Calculated properties

[DFT-PBEsol] tetragonal Mg4NaRu2Ta4W (P4/mmm, no. 123): mean atomic volume = 18.9 Å³/atom
[r²SCAN+rVV10] Ba5Ti3O10(O2) (Cm): mean atomic volume = 14.4 Å³/atom
[DFT (r2SCAN)] tetragonal Cd3Pt5 (I4/mmm, no. 139): mean atomic volume = 16.5 Å³/atom
[DFT (r2SCAN)] tetragonal SSe4Si5Ti5 (P4/n, no. 85): mean atomic volume = 16.3 Å³/atom
[DFT-PBEsol] Si2ON2 (Cmc21): mean atomic volume = 12.0 Å³/atom [experiment: volume 11.70 Å³/atom (diffraction)]
[r²SCAN+rVV10] rhombohedral Nb2PdS4 (R-3m, no. 166): mean atomic volume = 17.6 Å³/atom
[DFT (r2SCAN)] trigonal Nb9PdS16 (P-3m1, no. 164): mean atomic volume = 18.7 Å³/atom
[r²SCAN+rVV10] tetragonal SeSiTi (P4/nmm, no. 129): mean atomic volume = 16.2 Å³/atom